With r²SCAN+U, we obtain for MnLiBr3 (R-3, no. 148) a calculated band gap Eg of 4.04 eV. Calculations on Cd4CuPS3 (P3m1, no. 156) with HSE06 hybrid DFT yield a net spin moment of 0.00 Bohr magnetons per atom. Calculations on SrRh3As (P4mm) with DFT (PBE) yield an atomic volume of 18.7 Å3/atom. Calculations on Eu3ErGa2 (Pmc21) with r²SCAN, quasi-harmonic to first order yield a r2SCAN-calculated average linear thermal expansivity at T = 300 K of 14.6 ppm/K, a linear thermal expansivity α averaged from 300 K to 1000 K using the r2SCAN meta-GGA of 14.8 ppm/K, a r2SCAN-calculated mean Grüneisen constant at 300 K of 0.86 and a r2SCAN thermal pressure coefficient at 300 K of 1.24 MPa/K. With HSE06 hybrid DFT, we obtain for YIO4 (Pc, no. 7) an atomic volume of 13.3 Å3/atom. With DFT (PBEsol), we obtain for SnAuCaLi (F-43m, no. 216) a resistivity of a square wire of width 8 nm at 300 K of 149.4 μΩ cm. With r²SCAN with independent particles and HSE06's gap, we obtain for SnCdSCl2 (Cmcm, no. 63) (gap: HSE06, wavelength: 589, thickness: 500) a spread of the absorption onset energy E_onset between polarisations of 0.30 eV, an absorption coefficient at 589 nm of 0.00 per μm, an ion-clamped dielectric constant within the independent-particle approximation (IPA) of 4.95 and a constringence of 15.8. With r2SCAN meta-GGA, we obtain for W4KO8 (I4/m, no. 87) a root-mean-square band velocity at EF of 2.29 10⁵ m/s. Calculations on wurtzite BeO (P63mc) with GW (G0W0 from r²SCAN) yield a calculated band gap Eg of 11.18 eV. Experimentally, it has a band gap of 10.59 eV (wurtzite). Calculations on As2SO6 (P21212) with r²SCAN+D4 (remark: without LO-TO splitting) yield an ω_max(Γ) of 1304 cm^-1. Calculations on Tl2SeO3 (Cm, no. 8) with r²SCAN+rVV10 (remark: without LO-TO splitting) yield an ω_max(Γ) of 794 cm^-1. With r²SCAN+rVV10, we obtain for SeO2 (P212121) an atomic volume of 14.4 Å3/atom. Experiment gives SeO2 (P42/mbc) a volume of 14.65 Å³/atom (173 K, diffraction). With r2SCAN meta-GGA, we obtain for C1b AgMgAs a net spin moment of 0.00 Bohr magnetons per atom. Calculations on Sc2Se3 (P3m1, no. 156) with r2SCAN meta-GGA yield a calculated band gap Eg of 1.20 eV. In the lab, Sc2Se3 (Fddd) shows a band gap of 2.13 eV. Calculations on ordered SiSe0.5S1.5 (P2221, no. 17) with HSE06 hybrid DFT yield a calculated direct band gap of 3.57 eV. With HSE06 hybrid DFT, we obtain for AlPS4 (I222, no. 23) a calculated direct band gap of 3.66 eV. Calculations on V2Tl2Cs2O7 (P-3m1, no. 164) with r2SCAN meta-GGA yield a ρ_calc of 5.56 g cm⁻³, a formation energy ΔEcp relative to the most competing phases of -29 meV per atom and a cohesive energy per atom of 4.88 eV atom⁻¹. With r²SCAN+rVV10, we obtain for C11b NbSi2 (I4/mmm, no. 139) an atomic volume of 14.6 Å3/atom. As measured, NbSi2 (P6222) has a volume of 14.60 Å³/atom (diffraction). Calculations on CuNiLiSi (F-43m, no. 216) with r2SCAN meta-GGA yield an atomic volume of 10.9 Å3/atom. With rev-vdW-DF2, at 0 K, by one route, we obtain for Li3SbS4 (Pmn21, no. 31) a spontaneous polarisation of 58.0 μC/cm2. With r2SCAN meta-GGA, we obtain for Sr2WO5 (Pna21) a minimum principal strain per unit electric field along the polar axis of -31.1 pC/N, a max. thickness-shear k² of 11.2 %, a maximum effective transverse piezoelectric coefficient e31,f of 2.96 C/m2 and a maximum energy harvesting figure of merit e31,f²/ε of 15.4 GPa. Calculations on Cu2ZnI4 (I-42m) with r²SCAN+rVV10 yield an atomic volume of 30.3 Å3/atom. Calculations on Tl2Mo3As3 (P-6m2, no. 187) with a learned potential, at 300 K with vibrations, on a structure that the potential relaxed and DFT didn't yield a finite-temperature volume V at 300 K (MLIP, vibrations included) of 22.80 Å3/atom. Calculations on Hg2CdTe2I2 (I212121) with r²SCAN+rVV10 yield an atomic volume of 35.7 Å3/atom. Calculations on AuAsSe (Pca21, no. 29) with r²SCAN+D4 yield a ΔHf of -0.10 eV atom⁻¹. With DFT (PBEsol), we obtain for PdIrSc2 (Fm-3m, no. 225) a resistivity of a square wire of width 8 nm at 300 K of 12.7 μΩ cm. Calculations on K2Pd3Te4 (R-3m) with r²SCAN+rVV10 yield a static k value of 11.7. Calculations on L12 TaIr3 (Pm-3m) with r2SCAN meta-GGA yield a minimum over directions of the r2SCAN phonon-limited resistivity ρ at 300 K of 7.75 μΩ cm, a resistivity anisotropy ρ_max/ρ_min (r2SCAN) of 1, a r2SCAN electron-phonon resistivity at 77 K in the Ziman approximation of 1.13 μΩ cm, a r2SCAN relative temperature coefficient of the electron-phonon resistivity, d(ln ρ)/dT, at 300 K of 0.36 % per K, an electron momentum relaxation time at 300 K (Drude model) of 21.8 fs and an unscreened plasma frequency ωp from the r²SCAN functional of 5.38 eV. With r2SCAN meta-GGA, we obtain for As2O (Pmmn, no. 59) a ρ_calc of 4.07 g cm⁻³, a cohesive energy per atom of 3.28 eV atom⁻¹ and a DOS at the Fermi level of 0.028 per eV per atom. Calculations on VTi3C4 (Pm-3m, no. 221) with r2SCAN meta-GGA yield a ρ_calc of 5.14 g cm⁻³, a formation energy ΔEcp relative to the most competing phases of 26 meV per atom, a cohesive energy per atom of 7.01 eV atom⁻¹ and a DOS at the Fermi level of 0.29 per eV per atom. Calculations on SnCs4SiP4 (I222, no. 23) with r²SCAN+rVV10 yield a ΔHf of -0.57 eV atom⁻¹. Calculations on Li7NTe2 (Fd-3m, no. 227) with HSE06 hybrid DFT yield a calculated band gap Eg of 0.99 eV.